Compound; Space group; Case; Functional; Remark; Result; experiment
MoS₂; R3̄m; -; vdW-DF; without LO-TO splitting; top optical phonon 368 cm⁻¹; MoS2 (P63/mmc): highest zone-centre phonon 470 cm⁻¹ (300 K, infrared reflectivity)
MgB2SiN4; I-42m; -; PBEsol; -; static permittivity 11.0; -
ordered In₀.₂Ga₀.₈As₀.₂Sb₀.₈; R3m; -; PBEsol; -; bulk modulus 51 GPa; -
TaV3Zn2C2; P3m1; -; HSE06; -; energy of formation -0.46 eV per atom; -
Sc3Pb; Pm-3m; -; LDA; -; lowest optical phonon at the zone centre (negative if imaginary) 132.1 cm⁻¹; -
Ti₃Mn₂Fe; P4/mmm; -; PBEsol; -; "density 6.773 g/cm³; mean distance to the nearest neighbour 2.541 Å; lattice constant a 2.933 Å; lattice constant c 8.816 Å; mean distance from the Ti site to its 8 nearest neighbours 2.542 Å"; -
Sc₃Ti₃Ru₂Al₄; I4/mmm; -; HSE06; -; density of states within about 0.4 eV of the Fermi level 0.530 states/eV per atom; -
ScRhAu₂; P4/mmm; -; r2SCAN; -; lowest optical phonon at the zone centre (negative if imaginary) 93.83 cm⁻¹; -
BaAgZn₂Ga; Imm2; -; vdW-DF2; -; volume 26.5 Å³ per atom; -
C15 TaV2; Fd-3m; -; PET-OMAD-S (machine-learned potential); -; bulk modulus 179 GPa; bulk modulus 200 GPa (C15, at low temperatures)
Ca₉Te₂Se; C2/m; -; BEEF-vdW; -; volume 39.6 Å³ per atom; -
MnPd₂Ga; Fm3̄m; -; r2SCAN; without LO-TO splitting; top optical phonon 215 cm⁻¹; -
VSeBr; P2₁/m; P = 6 GPa; HSE06+D3; -; calculated band gap 0.97 eV; -
WPtMo₂S₈; P6̄m2; -; GFN1-xTB (tight binding); doubtful: it relaxed to a cell whose proportions differ from the given one's by over 8%; lowest optical phonon at the zone centre (negative if imaginary) -121.8 cm⁻¹; -
La6IrO12; R-3; +1.6% uniaxial strain along [0001]; HSE06; -; volume 16.0 Å³ per atom; -
Ga₃AlBP₅; R3m; -; AM05; -; mean electron mass 0.23 electron masses; -